First-principles data

Task: estimate the PET-OMat-S (machine-learned potential) result for tetragonal Au1 V8 (I4/mmm).
Answer: cell volume per atom 13.9 Å³ per atom

Q: What does PET-OMAD-S+D3(BJ) (machine-learned potential) give for monoclinic Al3 Ga2 P5 (C2)?
A: The cell volume per atom is 19.8 Å³ per atom.

Task: estimate the PET-OMat-S (machine-learned potential) result for tetragonal Ca1 Ga4 Ti2 (I4/mmm).
Answer: cell volume per atom 18.0 Å³ per atom

Task: estimate the HSE06 result for monoclinic Ba1 Bi2 Ca1 Li2 (C2/m).
Answer: cell volume per atom 29.3 Å³ per atom

Task: estimate the r2SCAN result for Sn3Ge4 (C2/m).
Answer: cell volume per atom 27.9 Å³ per atom

Task: estimate the r2SCAN result for orthorhombic Al2 As5 Ga4 P1 (C222).
Answer: cell volume per atom 22.4 Å³ per atom

Task: estimate the MACE-MPA-0 (machine-learned potential) result for orthorhombic N10 Ta3 V3 (Amm2).
Answer: cell volume per atom 11.9 Å³ per atom

Task: estimate the PBEsol result for cubic Ir1 Ni1 Si1 (F-43m).
Answer: cell volume per atom 13.3 Å³ per atom

Task: estimate the PET-OMat-S (machine-learned potential) result for trigonal C1 Hf2 (P-3m1).
Answer: cell volume per atom 16.6 Å³ per atom

Task: estimate the PBEsol result for monoclinic Cu1 Ge2 Hf2 (C2/m).
Answer: cell volume per atom 16.4 Å³ per atom

Task: estimate the PET-OMat-S (machine-learned potential) result for Zr4CoNi3Si4 (Pm).
Answer: cell volume per atom 15.0 Å³ per atom

Q: What does PBEsol give for orthorhombic Ba1 La2 Ni2 O8 Sr1 (Amm2)?
A: The cell volume per atom is 13.0 Å³ per atom.

Task: estimate the PBEsol result for Ti8Pd2CoCu (C2/m) (remark: doubtful: it relaxed to a cell whose proportions differ from the given one's by over 8%).
Answer: cell volume per atom 15.0 Å³ per atom

Q: What does PET-OMAD-S (machine-learned potential) give for tetragonal Mo1 P4 Ti4 W1 (P4/m)?
A: The cell volume per atom is 13.7 Å³ per atom.

Q: What does HSE06 give for tetragonal Cs1 Nb1 Te4 Tl2 (I-42m)?
A: The cell volume per atom is 41.4 Å³ per atom.

Q: What does PET-OMat-S (machine-learned potential) give for monoclinic Cd4 Hg1 Te5 (Cm)?
A: The cell volume per atom is 36.5 Å³ per atom.

Task: estimate the r2SCAN result for BaSr3Pt4Te4 (C2/m).
Answer: cell volume per atom 27.2 Å³ per atom

Q: What does r2SCAN give for K2TaNbO6 (Fm-3m)?
A: The cell volume per atom is 12.8 Å³ per atom.

Task: estimate the MACE-MPA-0 (machine-learned potential) result for tetragonal calcium wolframate (I4_1/a).
Answer: cell volume per atom 13.7 Å³ per atom
Experimentally, CaWO4 (I41/a) has a volume of 13.03 Å³/atom (diffraction).

Task: estimate the r2SCAN result for monoclinic Ag1 In1 Mg2 S4 (Cm).
Answer: cell volume per atom 23.6 Å³ per atom

Task: estimate the r2SCAN result for monoclinic As2 Ba3 Ir3 Ni1 Ru2 Sb4 (C2).
Answer: cell volume per atom 23.8 Å³ per atom

Task: estimate the MACE-MPA-0 (machine-learned potential) result for tetragonal Ca1 O6 Sr1 Ti2 (I-42m).
Answer: cell volume per atom 11.9 Å³ per atom

Task: estimate the PBEsol result for orthorhombic Bi1 Pd3 (Pmma).
Answer: cell volume per atom 16.9 Å³ per atom

Q: What does Stillinger-Weber (force field) give for CdHg3STe3 (Pmm2)?
A: The cell volume per atom is 31.3 Å³ per atom.

Q: What does PET-OMAD-S (machine-learned potential) give for tetragonal Au1 Ba1 Sc1 (P4/nmm)?
A: The cell volume per atom is 28.8 Å³ per atom.

Task: estimate the r2SCAN result for tetragonal Cr1 W1 (P4/nmm).
Answer: cell volume per atom 13.8 Å³ per atom

Task: estimate the HSE12 result for Ru4Pd2Ni2Si5Ge3 (Cm).
Answer: cell volume per atom 13.7 Å³ per atom

Task: estimate the r²SCAN+D3(BJ)-ATM result for tetragonal N1 Nb1 Ta1 Zr1 (P4/nmm).
Answer: cell volume per atom 15.3 Å³ per atom

Task: estimate the PET-OMat-S (machine-learned potential) result for rhombohedral niobium gallium carbide (R-3m).
Answer: cell volume per atom 14.8 Å³ per atom

Q: What does SevenNet-0 (machine-learned potential) give for D011 nickel trialuminide?
A: The cell volume per atom is 14.7 Å³ per atom.

Q: What does LDA give for monoclinic Br4 Ca1 K2 (C2/m)?
A: The cell volume per atom is 30.1 Å³ per atom.

Q: What does PET-OMat-S (machine-learned potential) give for orthorhombic Al1 Ga3 Mg2 Pd10 (Amm2)?
A: The cell volume per atom is 15.2 Å³ per atom.